## rhombohedral germanium(II) telluride, -0.8% biaxial strain in the (11-20) plane
WC results
remark: doubtful: the gap is so narrow that the bands may be inverted
directionally averaged hole effective mass (harmonic mean): 0.125 m_e
observed: GeTe (R3m): hole mass 0.3 m_e (2e+20 carriers per cm³, density-of-states)

## MnNi2B2O6 [Pnnm, No. 58]
PBE+U results
lattice parameter a: 4.607 Å
unit-cell parameter b: 5.581 Å
unit cell dimension c: 8.340 Å

## B2 AuZn [Pm-3m]
r2SCAN meta-GGA results
bulk elastic modulus: 136 GPa
observed: bulk modulus 131.5 GPa (single crystal, from measured elastic constants)

## TaWS2Se2 [P3m1, No. 156], -0.75% biaxial strain in the (0001) plane
rVV10 results
strain energy: 1.659 meV atom⁻¹
⟨σ∥⟩ (tension positive): -1.711 GPa

## HfTi2TaO8 [Imm2, No. 44], on the lattice of HfTi2VO8
HSE06 hybrid DFT results
net spin moment: 0.1 Bohr magnetons per atom

## CoSe [P63/mmc], -1.2% uniaxial strain along [0001]
DFT (PBEsol) results
remark: doubtful
avg. Fermi velocity vF: 3.313 10⁵ m/s

## Fe2CoPd5 [P4/mmm, No. 123], +1.5% biaxial strain in the (100) plane
DFT (PBEsol) results
atomic volume: 14 A^3/atom

## WMoSTe3 [P3m1, No. 156], -2% uniaxial strain along [11-20]
rev-vdW-DF2 results
⟨ε⊥⟩: 0.370 %

## Ti2PtPdSi4 [Pm, No. 6], -1.2% biaxial strain in the (100) plane
rVV10 results
near-Fermi-level density of states (DOS, window half-width ≈ 0.2 eV): 0.492 states/eV per atom
strain energy: 1.373 meV atom⁻¹
⟨σ∥⟩ (tension positive): -0.818 GPa

## RuCoSi4 [R-3m, No. 166], at 7.5 GPa
DFT (PBEsol) results
calculated bandgap: 0.0 eV

## B4NPSb2 [R3m, No. 160]
DFT (PBEsol) results
formation energy: 0.4 eV per atom

## ScTaC2 [R-3m, No. 166], -0.8% biaxial strain in the (0001) plane
DFT (PBEsol) results
near-Fermi-level density of states (DOS, window half-width ≈ 0.2 eV): 0.146 states/eV per atom
strain energy: 2.513 meV atom⁻¹
⟨σ∥⟩ (tension positive): -4.478 GPa

## Pb2ZrTiO6 (lead zirconate titanate 50/50) [P4mm, No. 99], +2.4% biaxial strain in the (001) plane
GLLB-SC results
remark: doubtful
electron band mass: 1.15 m_e

## BaO [P4/nmm], on the lattice of PbO
HSE06 hybrid DFT results
calculated smallest valence-to-conduction band gap at the same k-point: 3.846 eV
observed: unstrained BaO (NaCl type, Fm-3m): smallest direct gap 3.98 eV (single crystal, 2 K, direct gap at X point)

## SnPbSeTe [P21/m, No. 11]
DFT (PBEsol) results
distance from tellurium to the closest atom in its first coordination shell: 3.120 Å
largest Te–ligand distance in the first coordination shell: 3.211 Å

## Zn2HfGeO6 [R3, No. 146]
DFT (PBE) results
electron band mass: 0.30 m_e

## LiMnO2 (lithium manganese dioxide) [P2/c, No. 13]
TPSS results
net spin moment: 0.0 Bohr magnetons per atom

## SnPtS4 [P-3m1], +2.25% biaxial strain in the (0001) plane, other dimensions held
GW (G0W0 from PBE) results
calculated bandgap: 1.1 eV

## W4Ti [R-3m]
SCAN results
atomic volume: 15 A^3/atom

## CHfSiO6 [P1, No. 1], +3% biaxial strain in the (100) plane, other dimensions held
DFT (PBEsol) results
strain energy: 16.89 meV atom⁻¹
⟨σ∥⟩ (tension positive): 7.539 GPa

## KHgSb [P63/mmc], -4.5% uniaxial strain along [1-100]
PET-OMAD-S (machine-learned potential) results
atomic volume: 33 A^3/atom

## GaAlP2 [P3m1, No. 156]
DFT (PBE) results
remark: without LO-TO splitting
highest-frequency Γ mode without LO–TO splitting: 425 cm-1

## WVSn2S8 [C2/m, No. 12], +1.5% uniaxial strain along [010], other dimensions held
DFT-LDA results
near-Fermi-level density of states (DOS, window half-width ≈ 0.4 eV): 0.467 states/eV per atom

## Ruddlesden-Popper Ba2PbO4 [I4/mmm]
DFT (PBEsol) results
static relative permittivity: 30

## ZrSi5N8 [Pm]
vdW-DF-C09 results
electron band mass: 1.15 m_e

## CsRbPb2Br6 [P4/mmm, No. 123]
SevenNet-0 (machine-learned potential) results
atomic volume: 43 A^3/atom

## WSSe [P-6m2], +2.4% biaxial strain in the (0001) plane
PBE+D3(BJ) results
atomic volume: 19 A^3/atom

## NiO (nickelous oxide) [Fm-3m, No. 225], -0.75% biaxial strain in the (001) plane
rev-vdW-DF2 results
remark: not the ground state
calculated bandgap: 0.0 eV
observed: unstrained NiO (rock salt, Fm-3m): band gap 3.7 eV

## MgZnSn2O6 [R3, No. 146]
rigid-ion Morse (force field) results
remark: without LO-TO splitting
highest-frequency Γ mode without LO–TO splitting: 753 cm-1

## KBaZrNbO6 [F-43m, No. 216], -0.8% biaxial strain in the (001) plane
DFT (PBEsol) results
remark: doubtful
directionally averaged hole effective mass (harmonic mean): 1.369 m_e

## GeSi2 [Cm, No. 8], -0.75% biaxial strain in the (001) plane
GFN1-xTB (tight binding) results
atomic volume: 23 A^3/atom

## Fe6GeSi [P4/mmm, No. 123], +2% biaxial strain in the (001) plane
DFT (PBE) results
net spin moment: 1.6 Bohr magnetons per atom